Simulation summary

PBE gives PtNiAlAs [#31] (-0.75% (001) biaxial strain) a unit cell dimension a of 3.675 Å, a b of 5.513 Å, a cell parameter along the c axis of 5.975 Å, a crystal density of 9.758 g/cc, an average nearest-neighbor distance ⟨d$_{NN}$⟩ of 2.470 Å and a d$_{min}$(As–first shell) of 2.455 Å.
MEAM (force field) gives Mn$_{2}$CrCo [#25] an isotropic shear modulus μ (Hill approximation) of 34.81 GPa, a Hill-averaged Young's modulus of 97.52 GPa, a Poisson's ratio (Hill) of 0.401, a v$_{L}$ (polycrystal) of 5.210 km s⁻¹, a transverse elastic wave velocity in the polycrystal of 2.119 km s⁻¹ and a Θ$_{D}$ (elastic) of 313.5 K.
Measurements on Cr2Te3 (P-31c) find a net moment of 0.8 μB/atom (from magnetisation measurements). HSEsol gives Cr$_{2}$Te$_{3}$ [#163] a net magnetic moment μ of 1.22 μB/atom.
PBEsol predicts that La$_{2}$CdSnO$_{6}$ [#14] (remark: doubtful) has a harmonic mean of the directional hole effective masses of 1.032 m0.
PBE+D3 gives AuAlI$_{4}$ [#166] (under an applied pressure of 1 GPa) a calculated band gap of 0.00 eV.
When unstrained Cu (Fm-3m) is measured, the volume is 11.81 Å³/atom (diffraction). GFN1-xTB (tight binding) predicts that Cu [Fm-3m] (+0.8% biaxial strain in the (001) plane) has a mean atomic volume of 14.0 Å³ per atom.
PBEsol predicts that CaMgFeH$_{6}$ [#216] (-0.75% (110) biaxial strain) has a calculated band gap of 1.52 eV.
LDA gives NbCrB$_{7}$C [#6] a density of states within about 0.2 eV of the Fermi energy of 0.135 states/eV per atom.
In the lab, ZnTe (F-43m) shows a formation enthalpy of -119.2 kJ/mol, or -0.6177 eV/atom (experimental value from handbooks). r2SCAN gives ZnTe [#216] (remark: doubtful: it includes the strain energy of another functional's geometry) a formation energy per atom of -0.56 eV per atom.
When Co (Fm-3m) is measured, the Debye temperature is 410 K (cubic). PBE gives Co [#225] a Θ$_{D}$ (elastic) of 506.5 K.
GFN1-xTB (tight binding) gives PbSi4C5 [R3m] a mean atomic volume of 12.3 Å³ per atom.
When unstrained Sc2O3 (Ia-3) is measured, the volume is 11.96 Å³/atom (diffraction). PBEsol gives Sc$_{2}$O$_{3}$ [#167] ([0001] axis strained uniaxially by +1%) a mean atomic volume of 11.6 Å³ per atom.
r2SCAN gives In4P3As [Cm] (+0.5% biaxial strain in the (001) plane) a unit cell dimension a of 15.68 Å, a b of 4.225 Å, a cell parameter along the c axis of 7.265 Å, a crystal density of 4.903 g/cc, an average nearest-neighbor distance ⟨d$_{NN}$⟩ of 2.571 Å and a d$_{min}$(In–first shell) of 2.557 Å.
PET-MAD-S 1.6+D3(BJ) (machine-learned potential) predicts that HfSeS [#164] (+1.5% (0001) biaxial strain) has an energy relative to the unstrained structure of 4.802 meV/atom and an average in-plane stress (σ$_{xx}$ + σ$_{yy}$)/2 (tensile > 0) of 2.114 GPa.
RPBE predicts that VCuNi [#44] (in the VPtNi lattice) has a density of states within about 0.2 eV of the Fermi energy of 0.816 states/eV per atom and an average band velocity magnitude at E$_{F}$ of 2.860 10⁵ m/s.
LDA gives FeCoPtNi [#99] (remark: doubtful: it includes the strain energy of another functional's geometry) a formation energy per atom of 0.06 eV per atom.